DFT results

(102)-oriented BaCu2Se2 surface [I4/mmm] by DFT (r2SCAN) -> specific surface energy 0.4 J/m^2
CuBe2GaS4 [I-42m] by hybrid DFT (HSE06) -> volume per atom 17 Å³/atom
Y4C7 [P21/c], interstitial Ca by a hydrogen-like model (on r2SCAN's band mass) (remark: a hydrogen-like estimate) -> donor ionisation energy (EC − ED) 0.00 eV, depth ΔE of the deepest defect level from the closer of Ec and Ev 0.01 eV
AgNb2Se4 [P3m1] by DFT (r2SCAN) -> net magnetization 0.0 μB/atom
CdZn7In8P8S8 [P1] by hybrid DFT (HSE06) -> net magnetization 0.0 μB/atom
Ba2GeAs2 [P21/c] by r2SCAN+rVV10 -> minimum anti-site pair energy 1.32 eV
layered perovskite Pr2Ti2O7 by hybrid DFT (HSE06) -> crystallographic density Dx 5.91 g/cm^3, E_compound − E_competing phases -20 meV per atom
YRuO3 [Pnma], (201) surface by DFT (r2SCAN) (remark: may be polar) -> specific surface energy 1.6 J/m^2
Au32SeS15 [P-43m], (211) surface by DFT (r2SCAN) (remark: may be polar) -> specific surface energy 0.6 J/m^2
ilmenite-type MnSnO3 by r2SCANh -> volume per atom 12 Å³/atom [measured: volume 12.02 Å³/atom (diffraction)]
(31-3)-oriented Pd5Pt5In2 surface [C2/m] by DFT (r2SCAN) -> specific surface energy 1.4 J/m^2
TiPo [P63/mmc], no spin by DFT (r2SCAN) -> volume per atom 24 Å³/atom [measured: TiPo (P63/mmc): volume 22.66 Å³/atom (diffraction)]
(011)-oriented LiNbO3 surface [Pnma] by DFT (r2SCAN) -> specific surface energy 0.6 J/m^2
(001)-oriented inverse spinel NiGa2O4 surface [Imma] by r2SCAN+U -> ionization energy 8.1 eV
TaNb2VSe8 [R3m] by r2SCAN+rVV10 -> volume per atom 22 Å³/atom
Y5Mo2O12 [C2/m] by DFT (r2SCAN) -> K0 171 GPa